Simulation summary

hexagonal KAuBr₂ in #194 by DFT-r2SCAN → average electron effective mass 0.57 m_e
rhombohedral In₆GaP₂As₅ in #160 by DFT-PBEsol → volume 27 Å³/atom
CaAuSi in P-6m2, on the lattice of SrAuSi by DFT-r2SCAN → ⟨dNN⟩ 2.778 angstrom, ⟨d⟩ from the Ca site to its 12 NNs 3.389 angstrom
tetragonal CuGa₃P₂Te₂ in #115, at the lattice parameters of CuIn₃P₂Te₂ by DFT-r2SCAN (remark: without LO-TO splitting) → highest optical phonon frequency at Γ 287 cm⁻¹
trigonal In₂GaN₃ in #164, (0001)-plane biaxial strain: +2% by DFT-PBEsol → unit cell dimension a 3.253 angstrom, c-axis length 7.765 angstrom, crystallographic density Dx 7.966 g/cm^3, ⟨dNN⟩ 2.259 angstrom, shortest center-to-vertex distance in the N coordination polyhedron 2.204 angstrom, longest N bond length in the first coordination shell 2.330 angstrom
tetragonal TiAuIn₂ in #123, -3.6% [001] uniaxial strain, lateral dimensions fixed by DFT-HSE06 → D(E) averaged from about 0.2 eV below to about 0.2 eV above EF 0.420 states/eV per atom, avg. Fermi velocity vF 5.339 10⁵ m/s, E_strain 13.41 meV per atom, σ_uniaxial (tensile > 0) -6.687 GPa
cubic Mg₆NPAs₂ in #225 by DFT-PBEsol → hole effective mass mh* harmonically averaged over directions 0.150 m_e, Voigt–Reuss–Hill shear modulus 37.38 GPa, polycrystalline Young's modulus (Hill) 95.39 GPa, c11 155.3 GPa, c12 28.89 GPa
monoclinic ordered AlNb₂Mo₀.₅W₂.₅ in #8 by DFT-PBEsol → crystallographic density Dx 12.42 g/cm^3, ⟨dNN⟩ 2.724 angstrom, unit cell dimension a 8.790 angstrom, cell length b 6.584 angstrom, c-axis length 7.017 angstrom, interaxial angle β in the conventional cell 108.4 °
KLi2PS4 in I-42m by DFT-PBEsol → formation energy -1.0 eV per atom
tetragonal BaYSe₂F in #123 by AM05 → hole effective mass mh* harmonically averaged over directions 0.434 m_e
ErCoAg in Imma by PET-OMat-S (machine-learned potential) → Voigt–Reuss–Hill shear modulus 30.47 GPa, polycrystalline Young's modulus (Hill) 82.15 GPa, ν_VRH 0.348, longitudinal wave velocity of the polycrystalline aggregate 3.563 km/s, polycrystalline transverse sound velocity 1.719 km/s, Debye temperature derived from elastic moduli 219.8 K
zinc-blende MgSe in F-43m, +1.2% biaxial strain in the (001) plane by DFT (LDA) → volume 25 Å³/atom
rhombohedral YTl₂InCl₆ in #146 by DFT-HSE06 → theoretical direct band gap 4.475 eV, hole effective mass mh* harmonically averaged over directions 1.034 m_e, Voigt–Reuss–Hill shear modulus 3.89 GPa, polycrystalline Young's modulus (Hill) 10.70 GPa, c11 23.82 GPa, c12 17.25 GPa
tetragonal NiCu₄ in #87, (001)-plane biaxial strain: -2.4% by HSE03 → D(E) averaged from about 0.2 eV below to about 0.2 eV above EF 0.308 states/eV per atom, E_strain 7.630 meV per atom, average in-plane stress (tensile positive) -4.635 GPa
tetragonal Co₂TaSi₂ in #139 by LDA (VWN) → theoretical energy band gap 0.0 eV
cubic Tl₃SO₄F in #215 by SevenNet-l3i5 (machine-learned potential) → Voigt–Reuss–Hill shear modulus 8.60 GPa, polycrystalline Young's modulus (Hill) 23.42 GPa, c11 38.17 GPa, c12 23.06 GPa, c44 9.38 GPa, ν_VRH 0.361
KAcPb2Se4 in I4/mmm by M11 → theoretical energy band gap 5.9 eV
rhombohedral ordered Mg₀.₂₅Zn₀.₇₅Se in #160, at the lattice parameters of CdZn₃Se₄ by DFT-HSE06 → theoretical energy band gap 2.4 eV
rhombohedral PbSnO₃ in #167 by GW (G0W0 from PBE) → theoretical direct band gap 3.452 eV; vs lab value: PbSnO3 (Fd-3m): band gap 2.8 eV (powder, UV-vis diffuse reflectance)
2H-WTe2 in P63/mmc, +1% uniaxial strain along [0001] by r2SCAN+rVV10 → E_strain 0.272 meV per atom, σ_uniaxial (tensile > 0) 0.386 GPa
ZrAl2 in P6/mmm by DFT (LDA) → D(E) averaged from about 0.2 eV below to about 0.2 eV above EF 0.391 states/eV per atom
trigonal VMoSe₃Te in #156, at the lattice parameters of TaMoSe₃Te by r2SCAN+D3(BJ) → ⟨dNN⟩ 2.559 angstrom, ⟨d⟩ from the V site to its 6 NNs 2.519 angstrom
KMgPCl6 in P312, +2.4% biaxial strain in the (10-10) plane by r2SCAN+D4 → mean electronic dielectric constant ε∞ 3.018, polarization-averaged long-wavelength refractive index 1.737
triclinic HfS₂BrCl in #1 by PET-MAD-S 1.6+D3(BJ) (machine-learned potential) → bulk modulus 22 GPa
monoclinic SiWO₅ in #15 by DFT (LDA) (remark: doubtful: it includes the strain energy of another functional's geometry) → formation energy -2.7 eV per atom
trigonal TaPt₂SSe₅ in #156, (0001)-plane biaxial strain: -1.6% by r2SCAN+D3(BJ) → minimum optical phonon frequency ω_min at the Γ point (imaginary modes negative) 18.81 cm⁻¹
tetragonal YAgZnAl₂ in #107 by DFT-PBEsol → c33 130.7 GPa, c44 51.10 GPa, orientationally averaged unscreened plasma frequency 5.301 eV, in-plane Drude plasma frequency 5.427 eV, ħω_p,c 5.038 eV, orientationally averaged ρλ figure of merit 13.04 10⁻¹⁶ Ω m²
orthorhombic Sr₂Au₂ZnSi₅ in #38, +0.5% uniaxial strain parallel to [100] by MACE-MPA-0 (machine-learned potential) → volume 20 Å³/atom
W4Pt in R-3m by PET-MAD-S 1.6 (machine-learned potential) → volume 16 Å³/atom
rhombohedral MgVCl₆ in #148 by DFT-r2SCAN (remark: doubtful: the run may have ended in a false, metastable or unconverged electronic or spin state) → minimum optical phonon frequency ω_min at the Γ point (imaginary modes negative) -117.0 cm⁻¹
tetragonal ZrTiSn in #129 by HISS → D(E) averaged from about 0.2 eV below to about 0.2 eV above EF 0.654 states/eV per atom
VO2 in P63/mmc by rVV10 → minimum optical phonon frequency ω_min at the Γ point (imaginary modes negative) 31.77 cm⁻¹